Simulation summary

Na2Be4(B2O5)(BO3)2 (space group P1) | PBE | cell parameter a: 8.906 Å | lattice constant b: 12.928 Å | cell length c: 15.379 Å
Y5Sn3 (space group P6_3/mcm) | r2SCAN+rVV10 | cell parameter a: 8.930 Å | cell length c: 6.558 Å [measured: a = 8.902, c = 6.536 Å (precipitate in Ti alloy)]
rock-salt UN | MS2 | cell parameter a: 4.815 Å [measured: a = 4.89 Å (rocksalt, 300 K)]
ErCl3 (space group C2/m) | BLYP (remark: it relaxed far from the starting structure) | cell parameter a: 7.037 Å | lattice constant b: 12.189 Å | cell length c: 11.284 Å | angle between the a and c axes: 102.05 deg
Li2B4O7 (space group I4_1cd) | vdW-DF2 | cell parameter a: 9.590 Å | cell length c: 10.748 Å [measured: a = 9.479, c = 10.29 Å (tetragonal, single crystal)]
γ′-Fe4N | revTPSS | cell parameter a: 3.751 Å [measured: a = 3.8 Å (γ' (cubic))]
thio-LISICON Li4GeS4 | HSE06+D3 | cell parameter a: 13.733 Å | lattice constant b: 7.558 Å | cell length c: 6.002 Å [measured: a = 14.034, b = 7.755, c = 6.15 Å (diffraction, on the paper's own axes)]
K2Te (space group Fm-3m) | rev-vdW-DF2 | cell parameter a: 8.128 Å [measured: a = 8.168 Å (antifluorite)]
orthopyroxene MnGeO3 | r2SCAN | cell parameter a: 5.466 Å | lattice constant b: 19.298 Å | cell length c: 9.253 Å [measured: a = 5.437, b = 19.245, c = 9.228 Å (diffraction, on the paper's own axes)]
GdPd (space group Cmcm) | r2SCAN | cell parameter a: 3.785 Å | lattice constant b: 10.648 Å | cell length c: 4.538 Å [measured: a = 3.736, b = 10.55, c = 4.548 Å (diffraction, on the paper's own axes)]
MgZn2-type GdRu2 | LDA | cell parameter a: 5.167 Å | cell length c: 8.781 Å [measured: a = 5.276, c = 8.904 Å (MgZn2 type (C14))]
CsSbSe2 (space group P2_1/c) | HSEsol | cell parameter a: 7.626 Å | lattice constant b: 10.206 Å | cell length c: 7.345 Å | angle between the a and c axes: 101.90 deg
PbTaSe2 (space group P-6m2) | r2SCAN+rVV10 | cell parameter a: 3.447 Å | cell length c: 9.361 Å [measured: a = 3.447, c = 9.353 Å (295 K, powder X-ray diffraction)]
pyrite-type RuSe2 | vdW-DF-cx | cell parameter a: 5.946 Å [measured: a = 5.92 Å (C2 (pyrite type))]
B4 ZnO | r2SCANh | cell parameter a: 3.231 Å | cell length c: 5.195 Å [measured: a = 3.24, c = 5.2 Å (wurtzite)]
C-type Gd2O3 | vdW-DF2 | cell parameter a: 11.043 Å [measured: a = 10.79 Å]
corundum-type Mg4Ta2O9 | r2SCAN | cell parameter a: 5.161 Å | cell length c: 14.049 Å [measured: a = 5.165, c = 14.046 Å (diffraction)]
LaB4 (space group P4/mbm) | r2SCAN+rVV10 | cell parameter a: 7.311 Å | cell length c: 4.181 Å [measured: a = 7.323, c = 4.181 Å (tetragonal)]
monoclinic KClO3 (space group P21/m) | r2SCAN+D4 | cell parameter a: 4.625 Å | lattice constant b: 5.541 Å | cell length c: 6.806 Å | angle between the a and c axes: 107.48 deg [measured: a = 4.657, b = 5.591, c = 7.099 Å (single crystal, single-crystal X-ray diffraction, on the paper's own axes)]
GdFeO3-type BaZrS3 | revPBE | cell parameter a: 7.211 Å | lattice constant b: 10.098 Å | cell length c: 7.087 Å [measured: a = 7.053, b = 9.973 Å (orthorhombic distorted perovskite (GdFeO3 type), powder, Pnma setting, X-ray diffraction, on the paper's own axes)]
Ni3Sn-type LaAl3 (space group P63/mmc) | r2SCAN+D3 | cell parameter a: 6.686 Å | cell length c: 4.549 Å [measured: a = 6.667, c = 4.616 Å (hexagonal, precipitate in Ti alloy)]
zircon-type ScPO4 (space group I4_1/amd) | r2SCAN | cell parameter a: 6.591 Å | cell length c: 5.793 Å [measured: a = 6.574, c = 5.791 Å (diffraction)]
zinc-blende ZnSe (space group F-43m) | RPBE | cell parameter a: 5.808 Å [measured: a = 5.667 Å (zinc blende, 300 K)]
C15 LaRu2 (space group Fd-3m) | AM05 | cell parameter a: 7.589 Å [measured: a = 7.702 Å (experimental value quoted from Compton and Matthias)]